| Compound | Symmetry | System | experimental value | Theory | Remark | Result |
|---|---|---|---|---|---|---|
| zinc-blende CdSe | F-43m | - | CdSe (P63mc): Poisson's ratio 0.37, longitudinal speed of sound 3.86 km/s (single crystal, 300 K, piezoelectrically active mode), transverse speed of sound 1.622 km/s (polycrystal, 295 K, ultrasonic pulse-echo), Debye temperature 180 K | optB88-vdW | - | Poisson's ratio (Voigt–Reuss–Hill average) 0.373; speed of sound (longitudinal, polycrystalline) 3.582 km/s; speed of sound (shear waves, polycrystal) 1.613 km/s; θD^el 175.0 K |
| Ge | - | - | Poisson's ratio 0.207 (isotropic average of measured elastic constants), Knoop hardness 780 kgf/mm² (diamond, 300 K), longitudinal speed of sound 5400 m/s, or 5.4 km/s (low frequency), transverse speed of sound 3.1 km/s (293 K), Debye temperature 374 K (pure) | GFN1-xTB (tight binding) | - | Poisson's ratio (Voigt–Reuss–Hill average) 0.296; Vickers hardness (empirical model) 4.948 GPa; speed of sound (longitudinal, polycrystalline) 4.782 km/s; speed of sound (shear waves, polycrystal) 2.574 km/s; θD^el 295.0 K |
| cubic perovskite CsPbF3 | - | - | - | PBE+D3(BJ) | - | Poisson's ratio (Voigt–Reuss–Hill average) 0.310; speed of sound (longitudinal, polycrystalline) 3.392 km/s; speed of sound (shear waves, polycrystal) 1.781 km/s; θD^el 207.1 K |
| cubic ScGaO3 (scandium gallium oxide) | Pm-3m | - | - | PBEsol | - | Poisson's ratio (Voigt–Reuss–Hill average) 0.429 |
| delta-NbN | - | - | Poisson's ratio 0.26 (sound velocity), Debye temperature 363 K (calorimetric, heat capacity); NbN (hexagonal epsilon-NbN, P63/mmc): longitudinal speed of sound 8.77 km/s (ceramic, 300 K, ultrasonic interferometry), transverse speed of sound 4.91 km/s (ceramic, 300 K, ultrasonic interferometry) | PBE | - | Poisson's ratio (Voigt–Reuss–Hill average) 0.324; speed of sound (longitudinal, polycrystalline) 7.602 km/s; speed of sound (shear waves, polycrystal) 3.883 km/s; θD^el 583.9 K |
| cubic Ba3PbO (barium lead oxide) | Pm-3m | same cell size and shape as Sr3PbO | - | PBEsol | - | Poisson's ratio (Voigt–Reuss–Hill average) 0.293; speed of sound (longitudinal, polycrystalline) 4.195 km/s; speed of sound (shear waves, polycrystal) 2.271 km/s; θD^el 251.9 K |
| cubic ZrO2 | Fm-3m | - | Poisson's ratio 0.31 (cubic, 298 K); ZrO2 (phase not stated): longitudinal speed of sound 7020 m/s (ceramic, sample density 5.70 g/cm3) | PBEsol | doubtful | Poisson's ratio (Voigt–Reuss–Hill average) 0.310; speed of sound (longitudinal, polycrystalline) 7.997 km/s |
| cubic SnSrTi2O6 (tin strontium titanium oxide) | Fm-3m | - | - | PBEsol | - | Poisson's ratio (Voigt–Reuss–Hill average) 0.266; speed of sound (longitudinal, polycrystalline) 7.655 km/s; speed of sound (shear waves, polycrystal) 4.322 km/s; θD^el 627.7 K |
| rock-salt KF | - | - | Poisson's ratio 0.275 (NaCl structure, polycrystal, 298 K, Voigt-Reuss-Hill average of single-crystal constants, from single-crystal elastic constants), longitudinal speed of sound 4.641 km/s (298 K), transverse speed of sound 2.571 km/s (rock salt, 295 K, Hill average of single-crystal constants, ultrasonic pulse), Debye temperature 332.8 K (NaCl structure, 0 K, from elastic constants, low-temperature limit) | LDA | - | Poisson's ratio (Voigt–Reuss–Hill average) 0.297; speed of sound (longitudinal, polycrystalline) 5.118 km/s; speed of sound (shear waves, polycrystal) 2.749 km/s; θD^el 354.8 K |
| rock-salt ScN | Fm-3m | - | Debye temperature 721 K | PBE+SOC | - | Poisson's ratio (Voigt–Reuss–Hill average) 0.190; speed of sound (longitudinal, polycrystalline) 9.780 km/s; speed of sound (shear waves, polycrystal) 6.050 km/s; θD^el 880.6 K |
| cubic BN | F-43m | - | Poisson's ratio 0.121 (cubic, 298 K, isotropic aggregate average from single-crystal elastic constants), Knoop hardness 48 GPa (cubic, single crystal), longitudinal speed of sound 16000 m/s (zinc blende, orientational average, inelastic X-ray scattering), transverse speed of sound 11200 m/s, or 11.2 km/s (zinc blende, orientational average, inelastic X-ray scattering), Debye temperature 1700 K (zincblende) | rev-vdW-DF2 | - | Poisson's ratio (Voigt–Reuss–Hill average) 0.119; Vickers hardness (empirical model) 58.28 GPa; speed of sound (longitudinal, polycrystalline) 16.02 km/s; speed of sound (shear waves, polycrystal) 10.53 km/s; θD^el 1898 K |
| W2IrPt | Pmm2 | - | - | PBE | - | Poisson's ratio (Voigt–Reuss–Hill average) 0.263; speed of sound (longitudinal, polycrystalline) 5.226 km/s; speed of sound (shear waves, polycrystal) 2.963 km/s; θD^el 394.8 K |
| zinc-blende GaN | - | - | Knoop hardness 1830 kgf/mm², or 17.95 GPa (zincblende); GaN (P63mc): Poisson's ratio 0.18 (single crystal, 298 K), transverse speed of sound 4.444 km/s (single crystal, average of measured single-crystal elastic constants), Debye temperature 653 K (single crystal, from elastic constants, average of measured single-crystal elastic constants); GaN (wurtzite, P63mc): longitudinal speed of sound 8 km/s | PBE | - | Poisson's ratio (Voigt–Reuss–Hill average) 0.252; Vickers hardness (empirical model) 15.22 GPa; speed of sound (longitudinal, polycrystalline) 7.212 km/s; speed of sound (shear waves, polycrystal) 4.152 km/s; θD^el 601.5 K |
| cubic LaAlO3 | Pm-3m | - | - | r2SCAN | - | Poisson's ratio (Voigt–Reuss–Hill average) 0.230; speed of sound (longitudinal, polycrystalline) 7.817 km/s; speed of sound (shear waves, polycrystal) 4.628 km/s; θD^el 689.7 K |
| tetragonal Tl2Te5 (thallium telluride) | I4/m | - | - | PBEsol | doubtful | Poisson's ratio (Voigt–Reuss–Hill average) 0.258; speed of sound (shear waves, polycrystal) 1.214 km/s; θD^el 124.6 K |
| cubic NaRbAu2 intermetallic | Fm-3m | - | - | PBEsol | - | Poisson's ratio (Voigt–Reuss–Hill average) 0.450; speed of sound (longitudinal, polycrystalline) 2.190 km/s; speed of sound (shear waves, polycrystal) 0.661 km/s; θD^el 75.66 K |